Task: estimate the r²SCAN+rVV10 result for CrMn2I6 (C2/m) (-0.5% biaxial strain in the (001) plane).
Answer: lattice parameter a 7.213 Å, lattice constant b 4.033 Å, lattice parameter c 20.60 Å, density 5.120 g/cc, mean NN distance 2.847 Å and min. Mn–1NN distance 2.884 Å

Q: What does hybrid DFT (HSE06) give for Li2HgSnS2Te2 (C2)?
A: The lattice parameter a is 8.611 Å, the lattice constant b is 11.84 Å, the lattice parameter c is 6.000 Å, the density is 4.913 g/cc, the mean NN distance is 2.546 Å and the conventional-cell β is 133.9 °.

Task: estimate the rev-vdW-DF2 result for hexagonal W₃VSe₈ (P6̄m2, hexagonal).
Answer: lattice parameter a 3.311 Å, lattice parameter c 26.04 Å, density 8.292 g/cc, mean NN distance 2.532 Å, min. V–1NN distance 2.490 Å and largest V–ligand distance in the first coordination shell 2.490 Å

Q: What does DFT (PBEsol) give for orthorhombic Pd₂In (Pnma, orthorhombic)?
A: The lattice parameter a is 5.630 Å, the lattice constant b is 4.172 Å, the lattice parameter c is 8.263 Å, the density is 11.21 g/cc and the mean NN distance is 2.719 Å.

Task: estimate the DFT (r2SCAN) result for rock-salt scandium monoselenide (ε_biax = -1.5% in the (111) plane).
Answer: lattice parameter a 5.447 Å, density 5.096 g/cc, mean NN distance 2.724 Å, min. Sc–1NN distance 2.724 Å, largest Sc–ligand distance in the first coordination shell 2.724 Å and lattice strain perpendicular to the (111) planes 1.755 %
Measurements on unstrained ScSe (NaCl type, Fm-3m) find a = 5.398 Å (298 K).

Task: estimate the DFT (PBEsol) result for NiAu2 (C2/m) (at 16 GPa).
Answer: lattice parameter a 9.173 Å, lattice constant b 2.771 Å, lattice parameter c 7.065 Å, density 18.19 g/cc, mean NN distance 2.501 Å and min. Ni–1NN distance 2.381 Å

Q: What does DFT (r2SCAN) give for Sc3S4 (C2/m)?
A: The lattice parameter a is 12.23 Å, the lattice constant b is 3.685 Å, the lattice parameter c is 6.409 Å, the density is 3.086 g/cc, the mean NN distance is 2.564 Å and the conventional-cell β is 101.3 °.

Task: estimate the DFT (PBEsol) result for Sc6Ru4FeCo (P4/mmm).
Answer: lattice parameter a 3.148 Å, lattice parameter c 18.85 Å, density 7.011 g/cc, mean NN distance 2.714 Å, min. Ru–1NN distance 2.703 Å and largest Ru–ligand distance in the first coordination shell 3.226 Å

Q: What does r²SCAN+rVV10 give for tetragonal carbon ditelluride (P4₂/mnm, tetragonal) (pressure: 2 GPa)?
A: The lattice parameter a is 5.503 Å, the lattice parameter c is 5.917 Å, the density is 4.952 g/cc, the mean NN distance is 1.897 Å and the shortest interatomic distance involving Te is 1.897 Å.

Q: What does DFT (r2SCAN) give for rhombohedral TiTa₅Ge₃ (R3, rhombohedral) (ε_biax = +1.6% in the (0001) plane)?
A: The lattice parameter a is 5.824 Å, the lattice parameter c is 16.72 Å, the density is 11.88 g/cc, the mean NN distance is 2.599 Å, the min. Ti–1NN distance is 2.585 Å and the largest Ti–ligand distance in the first coordination shell is 2.866 Å.

Task: estimate the DFT (r2SCAN) result for monoclinic AgCuAuI₂Br₂ (C2, monoclinic).
Answer: lattice parameter a 8.597 Å, lattice constant b 11.57 Å, lattice parameter c 5.995 Å, density 6.033 g/cc and mean NN distance 2.534 Å

Q: What does DFT (r2SCAN) give for Mg2CdY3Cu3 (Amm2)?
A: The lattice parameter a is 3.946 Å, the lattice constant b is 12.90 Å, the lattice parameter c is 7.444 Å, the density is 5.421 g/cc, the mean NN distance is 2.819 Å and the min. Y–1NN distance is 2.979 Å.

Task: estimate the r²SCAN+D3(BJ) result for orthorhombic C₃Te₂ (Cmce, orthorhombic) (pressure: 2 GPa) (remark: doubtful).
Answer: lattice parameter a 6.031 Å, lattice constant b 5.754 Å and lattice parameter c 12.39 Å

Q: What does DFT (r2SCAN) give for stannite-type CZGeSe (uniaxially strained by +3% along [110])?
A: The lattice parameter a is 5.664 Å, the lattice parameter c is 10.99 Å, the density is 5.476 g/cc, the mean NN distance is 2.411 Å, the min. Ge–1NN distance is 2.415 Å and the largest Ge–ligand distance in the first coordination shell is 2.428 Å.
As measured, unstrained Cu2ZnGeSe4 (stannite, I-42m) has a density of 5.52 g/cm³ (X-ray). As measured, unstrained Cu2ZnGeSe4 (I-42m) has a = 5.611, c = 11.051 Å (295 K, X-ray powder diffraction).

Task: estimate the hybrid DFT (HSE06) result for Na3CrH6 (C2/m) (-1% biaxial strain in the (001) plane).
Answer: lattice parameter a 9.249 Å, lattice constant b 5.356 Å, lattice parameter c 5.429 Å, density 1.891 g/cc, mean NN distance 1.885 Å and min. Na–1NN distance 2.180 Å

Task: estimate the DFT (r2SCAN) result for trigonal Ta₂TiSi₂C₅ (P3m1, trigonal) (pressure: 5 GPa).
Answer: lattice parameter a 3.213 Å, lattice parameter c 13.55 Å, density 7.210 g/cc, mean NN distance 1.963 Å, min. Ta–1NN distance 2.025 Å and largest Ta–ligand distance in the first coordination shell 2.076 Å

Task: estimate the r²SCAN+D3(BJ) result for triclinic C₅H₅N₃O (P1̄, triclinic) (pressure: 4 GPa).
Answer: lattice parameter a 4.814 Å, lattice constant b 5.458 Å, lattice parameter c 9.209 Å, density 1.845 g/cc, mean NN distance 1.143 Å and min. N–1NN distance 1.011 Å
As measured, C5H5N3O (P-1) has a = 5.126, b = 5.71, c = 9.856 Å (100 K, high-resolution powder X-ray diffraction, on the paper's own axes).

Q: What does hybrid DFT (HSE06) give for Cs2NaSbO4 (I-4)?
A: The lattice parameter a is 6.441 Å, the lattice parameter c is 8.538 Å, the density is 4.449 g/cc, the mean NN distance is 2.245 Å, the min. O–1NN distance is 1.888 Å and the largest O–ligand distance in the first coordination shell is 1.888 Å.

Q: What does DFT (PBEsol) give for monoclinic Co₂Cu₄Al (C2/m, monoclinic) (ε_biax = -1% in the (001) plane)?
A: The lattice parameter a is 10.39 Å, the lattice constant b is 2.563 Å, the lattice parameter c is 6.227 Å, the density is 8.460 g/cc, the mean NN distance is 2.428 Å and the min. Co–1NN distance is 2.369 Å.

Q: What does DFT (r2SCAN) give for monoclinic Ag₂Te₂Se (C2/m, monoclinic) (ε_biax = -1.5% in the (001) plane)?
A: The lattice parameter a is 7.158 Å, the lattice constant b is 4.092 Å, the lattice parameter c is 9.209 Å, the density is 7.024 g/cc, the mean NN distance is 2.751 Å and the min. Te–1NN distance is 2.690 Å.

Task: estimate the DFT (r2SCAN) result for orthorhombic Nb₃Ru₆Ti₂Al (Immm, orthorhombic).
Answer: lattice parameter a 4.383 Å, lattice constant b 6.197 Å, lattice parameter c 13.18 Å, density 9.349 g/cc and mean NN distance 2.677 Å

Q: What does DFT (PBEsol) give for orthorhombic Hf₂FeIr₃ (Cmmm, orthorhombic) (uniaxially strained by -0.75% along [001])?
A: The lattice parameter a is 4.038 Å, the lattice constant b is 12.34 Å, the lattice parameter c is 3.698 Å, the density is 17.84 g/cc, the mean NN distance is 2.693 Å and the min. Ir–1NN distance is 2.657 Å.

Q: What does DFT (r2SCAN) give for orthorhombic dialuminum triselenide (Pna2₁, orthorhombic) (uniaxially strained by -0.8% along [100])?
A: The lattice parameter a is 6.512 Å, the lattice constant b is 11.05 Å, the lattice parameter c is 12.19 Å, the density is 4.408 g/cc, the mean NN distance is 2.409 Å and the min. Se–1NN distance is 2.351 Å.
Experiment gives unstrained Al2Se3 (α) a density of 3.91 g/cm³.

Q: What does hybrid DFT (HSE06) give for trigonal RbLiGeF₆ (P312, trigonal)?
A: The lattice parameter a is 5.194 Å, the lattice parameter c is 6.071 Å, the density is 3.266 g/cc and the mean NN distance is 1.946 Å.

Q: What does r²SCAN+D3(BJ) give for monoclinic C₃H₆O (P2₁/c, monoclinic) (pressure: 6 GPa)?
A: The lattice parameter a is 8.661 Å, the lattice constant b is 3.604 Å, the lattice parameter c is 8.229 Å, the density is 1.520 g/cc, the mean NN distance is 1.101 Å and the min. O–1NN distance is 1.218 Å.
As measured, C3H6O (P21/c) has a = 9.473, c = 8.983 Å (100 K, powder X-ray diffraction, on the paper's own axes).

Task: estimate the hybrid DFT (HSE06) result for orthorhombic K₄Au₂PBi (Amm2, orthorhombic).
Answer: lattice parameter a 6.661 Å, lattice constant b 10.34 Å, lattice parameter c 7.623 Å, density 4.998 g/cc, mean NN distance 2.953 Å and min. K–1NN distance 3.422 Å

Q: What does r²SCAN+rVV10 give for hexagonal InB₂N₃ (P6₃/m, hexagonal)?
A: The lattice parameter a is 4.880 Å, the lattice parameter c is 6.377 Å, the density is 4.507 g/cc, the mean NN distance is 1.560 Å, the min. N–1NN distance is 1.466 Å and the largest N–ligand distance in the first coordination shell is 1.469 Å.

Task: estimate the DFT (PBEsol) result for Mo6MnFeAl4C4 (Cm) (+1.6% uniaxial strain along [010]).
Answer: lattice parameter a 26.39 Å, lattice constant b 3.018 Å, lattice parameter c 5.130 Å, density 6.979 g/cc, mean NN distance 2.199 Å and min. Mn–1NN distance 1.931 Å

Task: estimate the hybrid DFT (HSE06) result for tetragonal cesium tribromocuprate(II) (I4/mmm, tetragonal).
Answer: lattice parameter a 7.606 Å, lattice parameter c 11.45 Å, density 4.372 g/cc, mean NN distance 2.632 Å, min. Br–1NN distance 2.288 Å and largest Br–ligand distance in the first coordination shell 2.353 Å

Task: estimate the DFT (r2SCAN) result for rhombohedral Ta₅Ga₂C₃ (R3̄m, rhombohedral).
Answer: lattice parameter a 3.100 Å, lattice parameter c 48.91 Å, density 13.22 g/cc and mean NN distance 2.313 Å

Task: estimate the r²SCAN+rVV10 result for hexagonal WMoSeTe₃ (P6̄m2, hexagonal).
Answer: lattice parameter a 3.479 Å, lattice parameter c 27.97 Å, density 8.402 g/cc and mean NN distance 2.678 Å

Task: estimate the hybrid DFT (HSE06) result for Cd4MnSe4Te (I-4).
Answer: lattice parameter a 9.771 Å, lattice parameter c 6.180 Å, density 5.336 g/cc and mean NN distance 2.635 Å